DFT results

Task: estimate the MS0 result for Pd<sub>3</sub>Te<sub>8</sub> [R-3, no. 148].
Answer: atomic volume 24.4 Å3/atom

Q: What does LDA give for TaWMo<sub>2</sub>S<sub>8</sub> [Cm, no. 8] (remark: doubtful: it includes the strain energy of another functional's geometry)?
A: The E<sub>form</sub> is -1.28 eV atom⁻¹.

Task: estimate the vdW-DF result for C8H18N2O4 [C2/m] (at 4 GPa) (remark: doubtful).
Answer: hole effective mass (harmonic mean over directions) 3.972 m0

Task: estimate the GGA-PBEsol result for titanium dioxide(H).
Answer: atomic volume 12.7 Å3/atom
Experimentally, TiO2 (P42/mnm) has a volume of 10.38 Å³/atom (diffraction).

Q: What does GGA-PBEsol give for Ga<sub>4</sub>PAs<sub>3</sub> [Amm2, no. 38]?
A: The hole effective mass (harmonic mean over directions) is 0.105 m0.

Q: What does mBJ give for rock-salt ZnO [Fm-3m] (+1.5% uniaxial strain along [001])?
A: The calculated E<sub>g</sub>^dir is 4.294 eV.
Experimentally, unstrained ZnO (wurtzite, P63mc) has a band gap of 3.2 eV.

Task: estimate the MACE-MPA-0 (machine-learned potential) result for InScGe<sub>2</sub>O<sub>7</sub> [C2/m, no. 12] (C2 ordered phase, 67% dissimilar pairs).
Answer: compression modulus 129 GPa

Q: What does SCAN0 give for Kr [Im-3m]?
A: The calculated electronic band gap is 9.78 eV.
In experiments on Kr (solid, Fm-3m), the band gap is 11.61 eV.

Q: What does GFN1-xTB (tight binding) give for Zr5S4 [I4/m]?
A: The N(E) within ~0.2 eV of E<sub>F</sub> is 2.273 states/eV per atom.

Q: What does GGA-PBEsol give for TaNbRuCo<sub>3</sub> [R3m, no. 160] ((11-20) in-plane biaxial strain of +0.8%)?
A: The out-of-plane strain normal to (11-20) is -0.608 %.

Q: What does HSE06+D3(BJ) give for Ti<sub>2</sub>H<sub>3</sub>Br<sub>3</sub> [Amm2, no. 38]?
A: The N(E) within ~0.2 eV of E<sub>F</sub> is 0.098 states/eV per atom, the spin polarization P close to the Fermi level is 23.92 % and the largest atomic spin magnetic moment is 0.151 μ_B.

Task: estimate the AM05 result for Ni2Ag2In5Bi [P3m1] (-1.5% biaxial strain in the (0001) plane).
Answer: N(E) within ~0.2 eV of E<sub>F</sub> 0.471 states/eV per atom